barium boride (BaB6) in #221 by DFT-PBE -> enthalpy of formation -0.43 eV per atom [lab value: formation enthalpy = -79.6 kcal/mol (298 K)]
Sr2CaWO6 in P21/c, on the r2SCAN structure by GLLB-SC -> calculated band-gap energy 5.57 eV [lab value: band gap = 3.51 eV (double perovskite, powder, optical gap quoted from earlier work)]
pyrochlore ytterbium dititanate by HSEsol -> calculated band-gap energy 4.17 eV
yttrium iron garnet (Y3Fe5O12) in #230 by r2SCAN0 -> spin moment per Fe atom 4.10 Bohr magnetons [lab value: ordered moment = 3.75 μB (garnet, for Fe, octahedral (a) site, polarized neutron diffraction)]
cubic perovskite potassium zinc trifluoride by r2SCAN+D3 -> cell volume per atom 13.1 Å^3/atom [lab value: volume = 13.29 Å³/atom (diffraction)]
cubic perovskite europium titanium oxide by rVV10 -> elastic stiffness c33 331 GPa, elastic stiffness c44 92.4 GPa, elastic stiffness c66 92.4 GPa [lab value: C44 = 116.3 GPa (cubic perovskite, single crystal, 288 K, resonant ultrasound spectroscopy)]
ErPdBi in #216 by r2SCAN0 (remark: 4f levels left out) -> calculated band-gap energy 0.89 eV
tetragonal CsPb2Br5 in #140 by HSE06+D3 -> elastic stiffness c33 20.1 GPa, elastic stiffness c44 11.6 GPa, elastic stiffness c66 18.8 GPa
C14 ScMn2 by DFT (LDA) -> enthalpy of formation -0.14 eV per atom
barium chromate(V) (Ba3Cr2O8) in #166, DFT+U geometry obtained with the r2SCAN functional by r2SCAN+U with independent particles and HSE06's gap, at 589 nm -> index of refraction (n) 2.17, double refraction 0.0716
hcp Ho in P63/mmc by vdW-DF-cx -> lattice parameter a 3.531 Å, unit cell dimension c 5.494 Å [lab value: a = 3.577, c = 5.616 Å (hcp)]
rock-salt LaN in Fm-3m by HSEsol -> enthalpy of formation -1.44 eV per atom [lab value: formation enthalpy = -72 kcal/mol (298 K)]
Li2PbGeS4 in #121, r²SCAN-relaxed geometry by HSE06 with spin-orbit coupling -> calculated band-gap energy 2.14 eV [lab value: band gap = 2.41 eV (tetragonal)]
chalcopyrite zinc germanium diarsenide by vdW-DF-cx -> shear modulus of a randomly oriented polycrystal 39.1 GPa, aggregate Young's modulus 98.0 GPa, Poisson's ratio of a randomly oriented polycrystal 0.254, elastic stiffness c11 101 GPa, elastic stiffness c12 48.1 GPa, elastic stiffness c13 49.1 GPa
7M-calcium pyrotantalate by BLYP -> lattice parameter a 12.929 Å, cell length b 7.512 Å, unit cell dimension c 43.330 Å, β 95.69 °
RbSn2Br5 in I4/mcm by DFT (r2SCAN) -> lattice parameter a 8.492 Å, unit cell dimension c 15.022 Å [lab value: a = 8.433, c = 14.735 Å (tetragonal, (NH4)Pb2Br5 type, 295 K, neutron powder diffraction)]